Simulation summary

[GW (G0W0 from PBEsol)] hexagonal C2SiTi [P63mc, #186]: calculated smallest valence-to-conduction band gap at the same k-point = 1.751 eV
[PBE+D3(BJ)] trigonal BeCl2 [P-3m1, #164], +0.8% uniaxial strain along [1-100]: calculated smallest valence-to-conduction band gap at the same k-point = 6.245 eV
[GGA-PBEsol] LaAgOS [P3m1], +0.8% biaxial strain in the (0001) plane (remark: doubtful: the gap is so narrow that the bands may be crossed or inverted): calculated smallest valence-to-conduction band gap at the same k-point = 0.112 eV
[r²SCAN] LiSbTi2S6 [R3]: calculated smallest valence-to-conduction band gap at the same k-point = 0.830 eV
[GW (G0W0 from PBE)] rock-salt ClRb [Fm-3m, #225]: calculated smallest valence-to-conduction band gap at the same k-point = 7.910 eV; vs experiment: band gap 8.35 eV (NaCl structure)
[HSE06@PBE] trigonal LuO3Y [P3m1, #156]: calculated smallest valence-to-conduction band gap at the same k-point = 6.267 eV
[HSE06@PBE] hexagonal Br2KPPb2 [P-6m2, #187], at 2 GPa: calculated smallest valence-to-conduction band gap at the same k-point = 0.771 eV
[GGA-PBE] tetragonal ordered Ga0.5Al0.5Sb [P-4m2, #115], at 4 GPa: calculated smallest valence-to-conduction band gap at the same k-point = 0.679 eV
[HSE06@PBE] Bi3S2Sb3SeTe6, sheet, +0.8% biaxial strain in its plane: calculated smallest valence-to-conduction band gap at the same k-point = 1.400 eV
[GGA-PBE] orthorhombic O6Pb2SnTi [Pmm2, #25]: calculated smallest valence-to-conduction band gap at the same k-point = 1.909 eV
[TASK] tetragonal O3PbZr [P4mm, #99], -2.25% biaxial strain in the (001) plane, other dimensions held: calculated smallest valence-to-conduction band gap at the same k-point = 4.112 eV
[HSE06@PBE] wurtzite CdS [P63mc, #186], +2% biaxial strain in the (10-10) plane: calculated smallest valence-to-conduction band gap at the same k-point = 1.963 eV; vs experiment: unstrained CdS (wurtzite, P63mc): band gap 2.42 eV (at Γ)
[GW (G0W0 from PBE)] InAlN2 [P3m1], at 6 GPa: calculated smallest valence-to-conduction band gap at the same k-point = 1.881 eV; vs experiment: Al0.5In0.5N (alloy, wurtzite, P63mc): optical gap 2.56 eV (film, sputtered on sapphire, degenerate n-type 10^20-10^21 cm-3, Burstein-Moss shifted)
[DFT-LDA] rhombohedral ordered In0.5Ga1.5O3 [R3, #146], +1.5% uniaxial strain along [0001]: calculated smallest valence-to-conduction band gap at the same k-point = 2.187 eV; vs experiment: In0.5Ga1.5O3 (alloy, monoclinic beta-Ga2O3 type (dominant), C2/m): band gap 4.55 eV (film)
[GLLB-SC] tetragonal CdGaInSe4 [I-4, #82]: calculated smallest valence-to-conduction band gap at the same k-point = 2.226 eV
[DFT-LDA] rhombohedral AlNi2SbTi2 [R3m, #160]: calculated smallest valence-to-conduction band gap at the same k-point = 0.506 eV
[HSE06@PBE] rhombohedral HfPtSe6Zr [R3, #146]: calculated smallest valence-to-conduction band gap at the same k-point = 1.592 eV
[HSE] cubic ordered Ge0.125Si0.875 [P-43m, #215]: calculated smallest valence-to-conduction band gap at the same k-point = 1.005 eV
[HSE] YPaO4 [I41/amd], +1.5% biaxial strain in the (001) plane: calculated smallest valence-to-conduction band gap at the same k-point = 4.540 eV
[HSE] tetragonal LaO4V: calculated smallest valence-to-conduction band gap at the same k-point = 4.534 eV
[BLYP] M'-O4TaY, at 7.5 GPa: calculated smallest valence-to-conduction band gap at the same k-point = 4.287 eV; vs experiment: O4TaY (C2/c) at ambient pressure: optical gap 5.0 eV (single crystal, absorption edge from Tauc plots of polarized transmittance)
[GW (G0W0 from PBE)] trigonal ordered KSnAs0.5Sb0.5 [P3m1, #156] (remark: doubtful: the step to a band edge, which was taken from another method's bands, may not hold here): calculated smallest valence-to-conduction band gap at the same k-point = 0.327 eV
[HSE06@PBE] monoclinic GeO6SiZr [P2, #3]: calculated smallest valence-to-conduction band gap at the same k-point = 6.358 eV
[GGA-PBEsol] rhombohedral CdO4Sc2 [R3m, #160]: calculated smallest valence-to-conduction band gap at the same k-point = 2.909 eV
[GW (G0W0 from PBE)] tetragonal ordered Zr0.5Ti0.5CoBi [P-4m2, #115]: calculated smallest valence-to-conduction band gap at the same k-point = 1.390 eV
[GW (G0W0 from PBE)] rhombohedral Cl3P [R-3, #148], at 1 GPa: calculated smallest valence-to-conduction band gap at the same k-point = 6.253 eV
[PBE0] Mg3Al2N4 [C2/c], +3% uniaxial strain along [001]: calculated smallest valence-to-conduction band gap at the same k-point = 4.463 eV
[MS2] K2NiF4-type O4Sr2Zr, at 8 GPa: calculated smallest valence-to-conduction band gap at the same k-point = 3.666 eV
[HSE06@PBE] zinc-blende GaP [F-43m, #216], +2.4% biaxial strain in the (001) plane: calculated smallest valence-to-conduction band gap at the same k-point = 2.025 eV; vs experiment: unstrained GaP (F-43m): smallest direct gap 2.78 eV (E0 end point of the alloy series)
[GGA-PBEsol] orthorhombic GeSc2SeTe3 [Imm2, #44], +3% uniaxial strain along [001], other dimensions held (remark: doubtful: the gap is so narrow that the bands may be crossed or inverted): calculated smallest valence-to-conduction band gap at the same k-point = 0.237 eV
[revPBE] rhombohedral ordered LiTa0.5Nb0.5O3 [R3, #146], at 10 GPa: calculated smallest valence-to-conduction band gap at the same k-point = 4.115 eV
[GGA-PBE] cristobalite-like BO4P: calculated smallest valence-to-conduction band gap at the same k-point = 7.383 eV